First-principles data

crystal  symmetry  case  theory  result  experiment
orthorhombic ordered Ga0.8Al0.2P  Imm2, #44  -1.2% (001) biaxial strain  GGA-PBE  cell parameter a 3.848 Å; lattice parameter b 19.23 Å; length of lattice vector c 5.558 Å; mass density 3.720 g/cm^3; nearest-neighbor distance averaged over all atoms 2.371 Å; shortest bond length from Al to its first coordination sphere 2.369 Å  -
InSb  -  +0.5% strain applied along the [111] axis  r²SCAN  cell parameter a 6.562 Å; mass density 5.561 g/cm^3; nearest-neighbor distance averaged over all atoms 2.840 Å; shortest bond length from In to its first coordination sphere 2.840 Å; distance from indium to the furthest atom in its first coordination sphere 2.845 Å; average transverse strain -0.097 %  unstrained InSb (F-43m): a = 6.479 Å (298 K), density 5.775 g/cm³ (298 K)
SiO2  P6422  +0.8% biaxial strain in the (0001) plane  GGA-PBEsol  cell parameter a 5.127 Å; length of lattice vector c 5.513 Å; mass density 2.385 g/cm^3; nearest-neighbor distance averaged over all atoms 1.619 Å; shortest bond length from Si to its first coordination sphere 1.619 Å; distance from silicon to the furthest atom in its first coordination sphere 1.619 Å  unstrained SiO2 (high quartz, P6222): a = 4.999, c = 5.457 Å; unstrained SiO2 (β-quartz, P6222): density 2533 kg/m³ (high-temperature phase)
tetragonal NbSi4C5  I-4m2, #119  -  GGA-PBE  cell parameter a 3.137 Å; length of lattice vector c 22.88 Å; mass density 3.912 g/cm^3; nearest-neighbor distance averaged over all atoms 1.923 Å; shortest bond length from Nb to its first coordination sphere 2.085 Å; distance from niobium to the furthest atom in its first coordination sphere 2.085 Å  -
tetragonal MnSc4Si3  I4/mcm, #140  -  GGA-PBE  cell parameter a 10.35 Å; length of lattice vector c 5.167 Å  -
Sc3Co2Si3  Cmcm  at 2.5 GPa  GGA-PBEsol  cell parameter a 3.872 Å; lattice parameter b 9.782 Å; length of lattice vector c 12.62 Å; mass density 4.684 g/cm^3; nearest-neighbor distance averaged over all atoms 2.435 Å; shortest bond length from Si to its first coordination sphere 2.244 Å  -
trigonal Mg6S4SeTe  P3m1, #156  -  GGA-PBEsol  cell parameter a 4.122 Å; length of lattice vector c 20.13 Å; mass density 2.695 g/cm^3; nearest-neighbor distance averaged over all atoms 2.480 Å  -
monoclinic Cd2PbSeTe2  Cm, #8  -  r²SCAN  cell parameter a 16.49 Å; lattice parameter b 4.660 Å; length of lattice vector c 11.18 Å; mass density 5.978 g/cm^3; nearest-neighbor distance averaged over all atoms 2.795 Å; β (conventional cell) 97.68 deg  -
tetragonal Fe2LaP2  I4/mmm, #139  +1.6% (001) biaxial strain  GGA-PBE  cell parameter a 3.878 Å; length of lattice vector c 10.67 Å; mass density 6.468 g/cm^3; nearest-neighbor distance averaged over all atoms 2.408 Å; shortest bond length from La to its first coordination sphere 3.170 Å; distance from lanthanum to the furthest atom in its first coordination sphere 3.298 Å  unstrained Fe2LaP2 (I4/mmm): a = 3.838, c = 11.006 Å (295 K)
cubic Zr3PbO4F6  Fm-3m, #225  at 16 gigapascals  GGA-PBEsol  cell parameter a 10.62 Å; mass density 7.309 g/cm^3; nearest-neighbor distance averaged over all atoms 2.128 Å; shortest bond length from O to its first coordination sphere 2.097 Å; distance from oxygen to the furthest atom in its first coordination sphere 2.097 Å; change in cell volume -7.511 %  -
In2Al3P2As3  R3m  at 2 GPa  r²SCAN  cell parameter a 4.039 Å; length of lattice vector c 49.66 Å; mass density 4.241 g/cm^3; nearest-neighbor distance averaged over all atoms 2.442 Å  -
orthorhombic AlGaPt10P2  Pmmm, #47  -1.5% strain applied along the [100] axis  GGA-PBEsol  cell parameter a 3.839 Å; lattice parameter b 6.843 Å; length of lattice vector c 7.875 Å; mass density 16.93 g/cm^3; nearest-neighbor distance averaged over all atoms 2.507 Å; shortest bond length from P to its first coordination sphere 2.399 Å  -
YAl2N3  Cmc21  -  GGA-PBEsol  cell parameter a 10.13 Å; lattice parameter b 5.755 Å; length of lattice vector c 5.104 Å; mass density 4.126 g/cm^3; nearest-neighbor distance averaged over all atoms 1.950 Å  -
orthorhombic MoNbO5  Amm2, #38  -  GGA-PBEsol  cell parameter a 3.795 Å; lattice parameter b 3.833 Å; length of lattice vector c 12.86 Å; mass density 4.772 g/cm^3; nearest-neighbor distance averaged over all atoms 1.896 Å; shortest bond length from Nb to its first coordination sphere 1.819 Å  -
NbSiC2  R3m  -  GGA-PBE  cell parameter a 3.206 Å; length of lattice vector c 16.71 Å; mass density 4.855 g/cm^3; nearest-neighbor distance averaged over all atoms 1.967 Å  -
orthorhombic WHfO5  Pmn21, #31  +1% (010) biaxial strain  GGA-PBE  cell parameter a 3.899 Å; lattice parameter b 3.927 Å; length of lattice vector c 13.48 Å; mass density 7.116 g/cm^3; nearest-neighbor distance averaged over all atoms 1.909 Å; shortest bond length from Hf to its first coordination sphere 1.980 Å  -
orthorhombic HgCdSSe  Pmm2, #25  +3.6% (001) biaxial strain  r²SCAN  cell parameter a 4.428 Å; lattice parameter b 4.434 Å; length of lattice vector c 5.672 Å; mass density 6.322 g/cm^3; nearest-neighbor distance averaged over all atoms 2.606 Å; shortest bond length from S to its first coordination sphere 2.577 Å  -
ScInGa2O6  R3  -0.5% biaxial strain in the (0001) plane  LDA  cell parameter a 5.149 Å; length of lattice vector c 13.70 Å; mass density 6.260 g/cm^3; nearest-neighbor distance averaged over all atoms 1.950 Å; shortest bond length from O to its first coordination sphere 1.921 Å; distance from oxygen to the furthest atom in its first coordination sphere 2.230 Å  -
monoclinic SnGeSiS6  Cc, #9  -  GGA-PBE  cell parameter a 13.04 Å; lattice parameter b 13.16 Å; length of lattice vector c 6.020 Å; mass density 2.952 g/cm^3; nearest-neighbor distance averaged over all atoms 2.215 Å; β (conventional cell) 116.2 deg  -
orthorhombic LiNa2S3  Amm2, #38  at 1.5 gigapascals  GGA-PBE  cell parameter a 5.165 Å; lattice parameter b 12.75 Å; length of lattice vector c 7.334 Å; mass density 2.050 g/cm^3; nearest-neighbor distance averaged over all atoms 2.453 Å; shortest bond length from S to its first coordination sphere 2.106 Å  -
tetragonal Sn2KCsCl6  P4/mmm, #123  -  GGA-PBEsol  cell parameter a 5.488 Å; length of lattice vector c 11.01 Å; mass density 3.115 g/cm^3; nearest-neighbor distance averaged over all atoms 2.965 Å  -
tetragonal YLaN2  P4/mmm, #123  -  GGA-PBEsol  cell parameter a 3.584 Å; length of lattice vector c 5.071 Å; mass density 6.520 g/cm^3; nearest-neighbor distance averaged over all atoms 2.534 Å  -
Zr3N2O3  Cmcm  -  GGA-PBEsol  cell parameter a 4.034 Å; lattice parameter b 10.60 Å; length of lattice vector c 10.59 Å; mass density 5.132 g/cm^3; nearest-neighbor distance averaged over all atoms 2.099 Å  -
monoclinic ordered NiSi0.25Ge0.75  Pm, #6  -  r²SCAN  cell parameter a 5.283 Å; lattice parameter b 3.399 Å; length of lattice vector c 5.766 Å; mass density 7.710 g/cm^3; nearest-neighbor distance averaged over all atoms 2.310 Å; β (conventional cell) 90.01 deg  -